Computed values

* bismuth oxyfluoride [No. 91]: DD-RSH-CAM with spin-orbit coupling theoretical excess of the least direct gap over the band gap by DD-RSH-CAM 0.00 eV
* Bi2O11Ra6 [No. 15]: r²SCAN net magnetic moment 0.00 μB/atom
* CuMoO4-III [P-1]: r2SCAN+U volume 11.2 Å³/atom; vs experimental value: volume = 11.13 Å³/atom (diffraction)
* FeMn2O6Ru (0001) [No. 148]: r2SCAN+U surface energy 0.93 J/m2
* Fe3MoO6 [No. 206]: r2SCAN+U bulk modulus 205 GPa
* PdZrO3 [P-1]: r²SCAN theoretical band gap 0.78 eV
* Ge3K2LiRbSi [No. 62]: r²SCAN volume 30.1 Å³/atom
* FeGaGe2 [No. 164]: r²SCAN formation energy 0.04 eV/atom
* BiO6RuTi [No. 149]: r²SCAN volume 12.7 Å³/atom
* Mo2O7Sr [No. 205]: r²SCAN density 2.61 g/cm³, energy above competing phases 72 meV/atom, cohesive energy 5.71 eV/atom
* CuAs2O4 [P42/mbc]: r2SCAN+U+rVV10 net magnetic moment 0.14 μB/atom; vs experimental value: net moment = 0.15 μB/atom (at 1.85 K, by SQUID magnetometry, on randomly oriented crystals)
* GaMoNbO7 [No. 4], ISPIN = 1: r2SCAN+rVV10 theoretical least direct gap 1.84 eV
* Cs3NaAu4 [I-43m]: r²SCAN density 6.80 g/cm³, energy above competing phases 107 meV/atom, cohesive energy 2.35 eV/atom
* Ca2MoNiO6 [No. 14]: r²SCAN density 4.85 g/cm³, energy above competing phases 7 meV/atom, cohesive energy 5.67 eV/atom
* GeLa2Te4 [No. 9]: r2SCAN+rVV10 theoretical band gap 1.35 eV
* Mo2N3V [No. 11], ISPIN = 1: r²SCAN theoretical band gap 0.00 eV
* In2TiOBr4 [P4mm]: r2SCAN+rVV10 net magnetic moment 0.00 μB/atom
* Cu3Ga2In3P2S6 [No. 112]: r2SCAN+rVV10 net magnetic moment 0.00 μB/atom
* Mg3O19Pd5Ti3 [No. 2]: r2SCAN+U volume 11.1 Å³/atom
* LiMn3Te4 [No. 221]: r²SCAN largest atomic moment 4.46 μB, magnetisation 0.84 T, size of the spin polarisation at Fermi level 100 %, lead of parallel spins over the best other order 12 meV per magnetic atom
* MgS41Sn18 [No. 1]: r2SCAN+rVV10 volume 24.8 Å³/atom
* Fe3O6Ti [No. 33]: r2SCAN+U formation energy -2.12 eV/atom
* CuHf2Si3 [No. 62]: r²SCAN net magnetic moment 0.00 μB/atom
* MnO8Tc3 (1 0 0) [No. 3]: r²SCAN surface energy 1.65 J/m2